First-principles data

r2SCAN gives Mg₂ScNbO₆ (#12) (remark: doubtful) an electron band mass of 0.94 m₀.
r2SCAN gives PbZrO3 (P21/m) (at 8 GPa) a longest Zr–neighbour distance in the first coordination sphere of 2.283 Å and a volume change of -6.346 %.
LDA predicts that LuCuSi (#186) (+2% biaxial strain in the (0001) plane) has an atomic volume of 16.5 Å3/atom. In the lab, unstrained LuCuSi (P63/mmc) shows a volume of 17.33 Å³/atom (diffraction).
r2SCAN predicts that CsYSSe (#160) has a ΔE_f of -2.08 eV atom⁻¹.
r2SCAN gives NaScGeO₄ (#82) (remark: doubtful) a m_h* (harmonic average over directions) of 4.616 m₀.
r2SCAN predicts that HfCu2Zn (P4/mmm) (on the lattice of HfIr2Zn) has a near-Fermi-level density of states (DOS, window half-width ≈ 0.2 eV) of 0.790 states/eV per atom, a Drude plasma energy ħω_p averaged over directions of 5.820 eV, a ħω_p,ab of 5.062 eV, an intraband plasma energy for polarisation parallel to the c axis of 7.096 eV, an orientationally averaged ρλ figure of merit of 7.912 10⁻¹⁶ Ω m² and a product of resistivity and electron mean free path in the ab plane of 9.381 10⁻¹⁶ Ω m².
PBEsol predicts that BaPtTlSn₂ (#44) has an atomic volume of 27.0 Å3/atom.
PBEsol gives In₂Al₂N₃P (#8) (+1.5% uniaxial strain along [001], other dimensions held) (remark: without LO-TO splitting) a highest optical phonon frequency at Γ of 661 1/cm.
MN12-SX gives wurtzite BeO (P63mc) (+1% biaxial strain in the (10-10) plane) a calculated bandgap of 9.42 eV. In experiments on unstrained BeO (wurtzite, P63mc), the band gap is 10.6 eV.
PBEsol predicts that Ba₂ZnO₂Br₂ (#12) (on the lattice of Sr2ZnO2Br2) has a total (electronic + ionic) dielectric constant of 9.6.
r2SCAN gives gamma''-NbNi₃ (+1% uniaxial strain along [110]) (remark: without LO-TO splitting) a highest optical phonon frequency at Γ of 246 1/cm.
MACE-MPA-0 (machine-learned potential) gives LaCuIn₂Si (#44) (remark: doubtful: it relaxed to a cell whose proportions differ from the given one's by over 8%; without LO-TO splitting) a highest optical phonon frequency at Γ of 264 1/cm.
r2SCAN+rVV10 gives CrMn₂Ru (#225) (remark: doubtful) a magnetic moment per atom of 2.58 μ_B/atom.
r2SCAN gives Cs₂Mg₂SnTe₄ (#12) an electron band mass of 0.45 m₀.
HISS predicts that TaZnNi (P63/mmc) has an atomic volume of 13.8 Å3/atom.
HSE06+D3(BJ) predicts that Ga₃Al₃TeSe₂S₃ (#157) (-1% biaxial strain in the (0001) plane) (remark: without LO-TO splitting) has a highest optical phonon frequency at Γ of 446 1/cm.
r2SCAN gives Ti₂MoPd₃Ge₃ (#38) (remark: doubtful) an e-ph coupling constant of 0.806 and an electron MFP at room temperature of 0.902 nm.
r2SCAN gives Ba₃AlO (#221) a ΔE_f of -1.22 eV atom⁻¹.
PET-OMAD-S (machine-learned potential) gives LuO₂ (#2) (on the lattice of YO2) (remark: without LO-TO splitting) a highest optical phonon frequency at Γ of 1037 1/cm.
HSE06 gives Ca3In2Ge (Cmmm) a ΔE_f of -0.51 eV atom⁻¹.
HSE06+BSE gives wurtzite AlN (#186) (+2% uniaxial strain along [0001]) a refractive index at 589 nm including excitonic effects of 2.238. Experimentally, unstrained AlN (P63mc) has a refractive index of 2.15 (at 413.3 nm).
HSE06 gives BaCu₂O₂ (#141) (+2.25% shear strain between [001] and [100]) a calculated smallest direct gap of 2.575 eV.
r2SCAN gives SnSi3 (C2/m) a unit-cell parameter a of 13.41 Å, a cell parameter along the b axis of 4.045 Å, a unit cell dimension c of 7.003 Å, a density of 3.598 g/cm^3, a mean nearest-neighbour distance of 2.411 Å and a β angle of the conventional unit cell of 99.59 deg.
PBEsol gives B5N4Sb (I-4) a v_t (polycrystal) of 6.509 km s⁻¹ and a θ_D^el of 1072 K.